When Ga2S3 (Cc) is measured, the volume is 21.34 Å³/atom (294 K, diffraction).
Q: What does r2SCAN+D4 give for monoclinic gallium(III) sulfide (Cc, monoclinic)?
A: The average volume per atom is 21 Å^3/atom.